- B2 RuAl (space group Pm-3m), +1.6% biaxial strain in the (110) plane, other dimensions held: LAK density of states within about 0.2 eV of the Fermi level 0.801 states/eV per atom, mean Fermi velocity 5.525 10⁵ m/s, energy relative to the unstrained cell 7.466 meV/atom, mean in-plane stress, positive in tension 7.053 GPa
- Pb$_{8}$AgCuAu$_{2}$Ni$_{4}$ (space group C2/m), P = 1 GPa: HSE06 theoretical band gap 0.00 eV
- Rh$_{2}$MoMn (space group P4/mmm): SevenNet-l3i5 (machine-learned potential) (remark: not the ground state) lowest optical phonon at the zone centre (negative if imaginary) -106.2 cm⁻¹
- ZrHf$_{2}$Sr$_{2}$O$_{8}$ (space group C2/m): r2SCAN formation energy -3.68 eV per atom
- UCu2Si2 (space group I4/mmm): optB88-vdW density of states within about 0.2 eV of the Fermi level 1.294 states/eV per atom, spin polarisation near the Fermi level 75.45 %, largest spin moment on one atom 2.166 μB [measured: ordered moment 2 μB (for U, neutron powder diffraction)]
- Nb3W2 (space group C2/m), on the lattice of V3W2: r2SCAN elastic Debye temperature 417.2 K
- Al$_{2}$InScN$_{4}$ (space group Cmmm), P = 6 GPa: HLE17 theoretical smallest direct gap 2.907 eV
- Kr (space group P63/mmc), at 8 GPa: rev-vdW-DF2 volume 28.4 Å³ per atom
- MoPtO$_{4}$ (space group P$\bar{1}$): LDA (remark: doubtful: it includes the strain energy of another functional's geometry) energy relative to the P2/c order 13.64 meV/atom
- VS (space group Pnma), -2.4% biaxial strain in the (010) plane, other dimensions held: PBEsol density of states within about 0.2 eV of the Fermi level 0.831 states/eV per atom, energy relative to the unstrained cell 21.86 meV/atom, mean in-plane stress, positive in tension -11.72 GPa
- HfZn$_{2}$SiO$_{6}$ (space group R3): r2SCAN hole mass (harmonic mean over directions) 2.997 m_e, shear modulus (Hill average) 112.4 GPa, Young's modulus (Hill average) 289.9 GPa, elastic constant C11 431.6 GPa, elastic constant C12 180.7 GPa
- ZrCu$_{4}$S$_{4}$ (space group I$\bar{4}$2m): OFR2 hole mass (harmonic mean over directions) 1.677 m_e